DFT results

TiRu3Al2, (010) film, about 13 Å thick ({110} on the underlying cubic axes), with Ge for the outermost Al / HSE03 / calculated band gap 0.0 eV
TiNbSi4 in C2/m, monoclinic, (100)-oriented surface, 13.6 Å film / r2SCAN meta-GGA / mean distance to the nearest neighbour 2.525 Å / distance between the film's outermost nuclei 12.09 Å / shortest distance between two atoms 2.355 Å
Ga5PAs3Sb in Cm, monoclinic, (010)-oriented surface, 8.1 Å film / r2SCAN meta-GGA / surface energy 0.7 J/m²
AuInSn in F-43m, cubic, Ga at the In position, 1 in 8 / r2SCAN+D3(BJ) (remark: doubtful) / density of states within about 0.4 eV of the Fermi level 0.282 states/eV per atom
antiperovskite Sr3SnO in Pm-3m, Ge substituting for Sn, 1 in 7 / HISS / calculated widest gap near the Fermi level 0.343 eV / calculated gap between filled and empty levels 0.343 eV
YTaO4 in I41md, tetragonal, (110)-oriented surface, 4.9 Å film / HSE06 hybrid DFT / calculated smallest direct gap 5.947 eV [expt.: bulk YTaO4 (C2/c): band gap = 5.0 eV (transmittance)]
In4HgSeTe2 in P2/m, neutral Se vacancy, 32-atom cell, from the pure elements / GGA-PBEsol / defect formation energy 1.5 eV
Ca2Ta2O7 in C2/m, (110) surface, 5.4 Å film / AM05 / ionization potential 6.5 eV